First-principles data

According to PBEsol, Ni (space group Fm-3m) has a lattice constant a of 3.463 Å, a density of 9.389 g/cm³, a mean distance to the nearest neighbour of 2.449 Å, a shortest distance from Ni to its first shell of neighbours of 2.449 Å and a longest distance from Ni to its first shell of neighbours of 2.449 Å. When it is measured, a = 3.524 Å (cubic) and the density is 8.91 g/cm³ (fcc, 298 K).

According to PBE, B1 PbTe has a lattice constant a of 6.554 Å, a density of 7.899 g/cm³ and a mean distance to the nearest neighbour of 3.277 Å. Experiment gives it a = 6.46 Å (single crystal, 300 K) and a density of 8.2 g/cm³ (rock salt, 300 K).

At the PBEsol level, Fe₆PtCo (space group P4/mmm) (-1.5% biaxial strain in the (110) plane) shows a lattice constant a of 4.054 Å, a lattice constant c of 5.672 Å, a density of 10.50 g/cm³, a mean distance to the nearest neighbour of 2.453 Å, a shortest distance from Co to its first shell of neighbours of 2.431 Å and a longest distance from Co to its first shell of neighbours of 2.431 Å.

At the PBEsol level, TiSi₂O₆ (space group C2) (+0.8% biaxial strain in the (001) plane) shows a lattice constant a of 9.478 Å, a lattice constant b of 5.005 Å, a lattice constant c of 5.680 Å, a density of 2.466 g/cm³, a mean distance to the nearest neighbour of 1.647 Å and a shortest distance from Si to its first shell of neighbours of 1.627 Å.

According to r2SCAN, SrBiO3 (space group P21/c) (+3% biaxial strain in the (001) plane) has a lattice constant a of 6.136 Å, a lattice constant b of 6.324 Å, a lattice constant c of 10.39 Å, a density of 7.075 g/cm³, a mean distance to the nearest neighbour of 2.247 Å and a shortest distance from Bi to its first shell of neighbours of 2.116 Å. When SrBiO3 (P21/c) is measured, a = 5.948 Å (diffraction refinement in P21/n, on the paper's own axes).

At the PBE level, TaO₂F (space group P4₂/mmc) shows a lattice constant a of 3.977 Å, a lattice constant c of 7.767 Å, a density of 6.269 g/cm³, a mean distance to the nearest neighbour of 1.965 Å, a shortest distance from O to its first shell of neighbours of 1.942 Å and a longest distance from O to its first shell of neighbours of 1.989 Å.

According to PBE+D3(BJ), TiZrS₄ (space group P3m1) (-1.5% uniaxial strain along [11-20]) has a lattice constant a of 3.509 Å, a lattice constant c of 11.46 Å, a density of 3.666 g/cm³, a mean distance to the nearest neighbour of 2.479 Å, a shortest distance from Ti to its first shell of neighbours of 2.428 Å and a longest distance from Ti to its first shell of neighbours of 2.455 Å.

At the PBEsol level, TlNaI₂ (space group P4/mmm) shows a lattice constant a of 4.054 Å, a lattice constant c of 8.174 Å, a density of 5.948 g/cm³ and a mean distance to the nearest neighbour of 3.497 Å.

At the PBEsol level, Pb₂FeTaO₆ (space group P4/mmm) (+2.4% biaxial strain in the (001) plane) (remark: not the ground state) shows a lattice constant a of 4.038 Å, a lattice constant c of 7.796 Å, a density of 9.762 g/cm³, a mean distance to the nearest neighbour of 2.112 Å, a shortest distance from Pb to its first shell of neighbours of 2.630 Å and a longest distance from Pb to its first shell of neighbours of 2.996 Å.

According to PBE+U, Eu₂Mn₂RuGe₅ (space group Ibam) has a lattice constant a of 10.05 Å, a lattice constant b of 12.56 Å and a lattice constant c of 6.005 Å.

At the LDA level, GeSb₂Se₄ (space group I4̄m2) shows a lattice constant a of 5.607 Å, a lattice constant c of 11.05 Å, a density of 6.042 g/cm³, a mean distance to the nearest neighbour of 2.767 Å, a shortest distance from Se to its first shell of neighbours of 2.718 Å and a longest distance from Se to its first shell of neighbours of 2.822 Å.

According to r2SCAN, Cd₃Zn₂Se₅ (space group R3m) (+1.5% biaxial strain in the (11-20) plane) has a lattice constant a of 4.226 Å, a lattice constant c of 52.73 Å, a density of 5.348 g/cm³, a mean distance to the nearest neighbour of 2.559 Å, a shortest distance from Se to its first shell of neighbours of 2.464 Å and a longest distance from Se to its first shell of neighbours of 2.671 Å.

According to PBE, Sr₂TiMoO₆ (space group I4/m) has a lattice constant a of 5.615 Å, a lattice constant c of 7.946 Å, a density of 5.501 g/cm³, a mean distance to the nearest neighbour of 2.142 Å, a shortest distance from Sr to its first shell of neighbours of 2.766 Å and a longest distance from Sr to its first shell of neighbours of 2.852 Å.

At the r2SCAN level, Ti₄CoAlN₂ (space group P6̄m2) (at 3 GPa) shows a lattice constant a of 2.936 Å, a lattice constant c of 12.99 Å, a density of 5.229 g/cm³, a mean distance to the nearest neighbour of 2.220 Å, a shortest distance from N to its first shell of neighbours of 2.066 Å and a longest distance from N to its first shell of neighbours of 2.087 Å.

At the PBEsol level, Cd6ZnS7 (space group Cm) shows a lattice constant a of 17.80 Å, a lattice constant b of 4.065 Å, a lattice constant c of 9.989 Å, a density of 4.782 g/cm³, a mean distance to the nearest neighbour of 2.467 Å and a β of the conventional cell of 112.1 °.

At the PBE level, orthorhombic NaOH (-4.5% uniaxial strain along [010]) shows a lattice constant a of 3.451 Å, a lattice constant c of 3.431 Å, a density of 2.049 g/cm³, a mean distance to the nearest neighbour of 1.417 Å, a shortest distance from Na to its first shell of neighbours of 2.304 Å and a longest distance from Na to its first shell of neighbours of 2.454 Å. As measured, NaOH (alpha, orthorhombic, Cmcm) has a = 3.404 Å (300 K, Cmcm setting, synchrotron powder X-ray diffraction, on the paper's own axes). As measured, unstrained NaOH (Cmcm) has a density of 2.03 g/cm³.